{"compound": "GaSi₅", "space_group": "P6̄m2, no. 187", "method": "SevenNet-l3i5 (machine-learned potential)", "formation enthalpy [eV per atom]": 0.45}
{"compound": "K2NaSc3Se6", "space_group": "Cm", "method": "DFT-PBEsol", "Voigt–Reuss–Hill shear modulus [GPa]": 25.02, "polycrystalline Young's modulus (Hill) [GPa]": 63.06, "maximum phonon frequency at Γ (simulation cell) [cm^-1]": 283.4, "mixing energy relative to KScSe₂ and NaScSe₂ in the R3m structure [meV/atom]": 9.153, "ν (Hill average)": 0.260, "longitudinal wave speed c_L in a polycrystal [km s⁻¹]": 4.400}
{"compound": "cubic KTaO₃", "method": "r2SCAN50", "theoretical minimum vertical band gap [eV]": 7.394, "measured": "smallest direct gap 4.35 eV (single crystal, spectroscopic ellipsometry)"}
{"compound": "Ba6SrCa2Zn3", "space_group": "Cmm2", "system": "+3% biaxial strain in the (001) plane, other dimensions held", "method": "DFT-r2SCAN", "softest optical mode frequency at q = 0 (negative if unstable) [cm^-1]": 28.51}
{"compound": "RbAuO₂", "space_group": "C2/m, no. 12", "method": "DFT-PBEsol", "remark": "without LO-TO splitting", "highest-frequency Γ mode without LO–TO splitting [cm^-1]": 582}
{"compound": "BiInS₃", "space_group": "P2₁/m, no. 11", "system": "under biaxial strain of +1.6% in the (010) plane", "method": "DFT-r2SCAN", "static dielectric constant": 45.9}
{"compound": "ordered Mg₀.₂₅Zn₀.₇₅Te", "space_group": "P4̄2m, no. 111", "system": "lattice parameters set to MnZn₃Te₄ values", "method": "HISS", "theoretical bandgap energy [eV]": 2.72, "measured": "unstrained Mg0.25Zn0.75Te (alloy, F-43m): band gap 2.4 eV (UV-vis-NIR transmittance)"}
{"compound": "Sc₃PdAl₃Si₂", "space_group": "P6̄2m, no. 189", "method": "MACE-MPA-0 (machine-learned potential)", "softest optical mode frequency at q = 0 (negative if unstable) [cm^-1]": 118.9}
{"compound": "Na₂HfCl₄Br₂", "space_group": "I4/m, no. 87", "method": "AM05", "remark": "doubtful: it includes the strain energy of another functional's geometry", "formation enthalpy [eV per atom]": -1.70}
{"compound": "CsKLi2Te2", "space_group": "P4mm", "method": "DFT-PBEsol", "formation enthalpy [eV per atom]": -1.06}
{"compound": "CoCuPd8", "space_group": "Cmmm", "system": "at 6 GPa", "method": "DFT-PBEsol", "theoretical bandgap energy [eV]": 0.00}
{"compound": "BeS", "space_group": "P42/mnm", "method": "HISS", "theoretical bandgap energy [eV]": 4.77, "measured": "BeS (F-43m): band gap 5.5 eV"}
{"compound": "OsPdAs", "space_group": "F4̄3m, no. 216", "method": "SOGGA", "second-order elastic constant C44 [GPa]": 72.57, "ν (Hill average)": 0.334, "longitudinal wave speed c_L in a polycrystal [km s⁻¹]": 5.142, "v_t (polycrystal) [km s⁻¹]": 2.569, "Debye temperature Θ_D from the average sound velocity [K]": 343.4}
{"compound": "KSrP", "space_group": "R3̄m, no. 166", "method": "PET-OMat-S (machine-learned potential)", "remark": "without LO-TO splitting", "highest-frequency Γ mode without LO–TO splitting [cm^-1]": 244}
{"compound": "anatase TiO₂", "space_group": "I4₁/amd, no. 141", "system": "uniaxially strained by +0.5% along [110]", "method": "DFT-PBEsol", "softest optical mode frequency at q = 0 (negative if unstable) [cm^-1]": 131.3, "mean phonon thermal conductivity κ_ph at a temperature of 300 K [W m-1 K-1]": 9.322, "κ_lat ⊥ c at room temperature [W m-1 K-1]": 11.32, "κ_ph ∥ c at room temperature [W m-1 K-1]": 5.332, "average κ_L at room temperature (isotopically pure) [W m-1 K-1]": 9.350, "measured": "TiO2 (I41/amd): thermal conductivity 13.9 W/(m K) (film, 345 nm, in the basal plane, 295 K, beam-offset time-domain thermoreflectance), thermal conductivity 4.3 W/(m K) (film, 345 nm, along c, 295 K, time-domain thermoreflectance); TiO2 (anatase, I41/amd): thermal conductivity 5.7 W/(m K) (300 nm polycrystalline sputtered film, through-thickness, electrical conductivity below 3 S/m, pulsed light heating thermoreflectance)"}
{"compound": "Cs₂NaAlF₆", "space_group": "Fm3̄m, no. 225", "method": "HSE06+BSE", "lowest direct exciton binding energy [eV]": 1.332, "optical gap (lowest bright exciton) [eV]": 8.041, "refractive index at 589 nm including excitonic effects": 1.565}